r2SCAN run on NiAu2 (space group C2/m) (remark: doubtful) finished: heat of formation = 0.08 eV atom⁻¹
HSE06 run on AlAsSSe3 (space group #1) finished: cell length a = 5.911 Å, length of lattice vector b = 6.019 Å, c = 6.226 Å, mass density = 3.719 g/cm^3, average nearest-neighbor distance ⟨dNN⟩ = 2.273 Å, d_min(As–first shell) = 2.190 Å
PET-OMat-S (machine-learned potential) run on Pd5Re (space group #65), (001) biaxial strain, ε = -2.4% finished: mean atomic volume = 14.8 Å^3/atom
HSE06 run on HfSc3Zn4 (space group #123) (remark: without LO-TO splitting) finished: highest-frequency Γ mode without LO–TO splitting = 219 cm-1
BLYP run on B2Fe (space group #191), in the unit cell of TaB2 finished: density of electronic states g(E) within roughly 0.2 eV on either side of the Fermi level = 0.617 states/eV per atom, mean Fermi speed = 3.101 10⁵ m/s, spin polarisation near the Fermi level = -27.22 %, largest atomic spin magnetic moment = 2.893 Bohr magnetons
TASK run on KLuS2 (space group R-3m) finished: directionally averaged hole effective mass (harmonic mean) = 0.590 m_e
r2SCAN run on AlCOY (space group #166), -1.6% uniaxial strain parallel to [11-20] finished: c = 31.11 Å, mass density = 4.515 g/cm^3, average nearest-neighbor distance ⟨dNN⟩ = 2.031 Å, d_min(O–first shell) = 1.819 Å, maximum distance from O to its first-shell neighbors = 1.819 Å, average transverse strain = 0.359 %
HSEsol run on CrPTi (space group #189), (0001) biaxial strain, ε = +1.6% finished: mean atomic volume = 12.4 Å^3/atom; vs experiment: unstrained CrPTi (P-62m): volume 12.96 Å³/atom (diffraction)
HSE06+D3(BJ) run on S3Se2Sn3Te (space group #156) finished: density of electronic states g(E) within roughly 0.2 eV on either side of the Fermi level = 0.101 states/eV per atom
LDA run on K3Se3TaTe (space group #36) finished: effective mass of electrons = 0.98 m_e
HSE06+D3 run on F5I (space group #36), pressure: 3 GPa finished: calculated band gap Eg = 6.17 eV
MACE-MPA-0 (machine-learned potential) run on HfO6PtSr2 (space group #225) finished: frequency of the lowest Γ-point optical mode (negative values denote imaginary frequencies) = -129.2 cm-1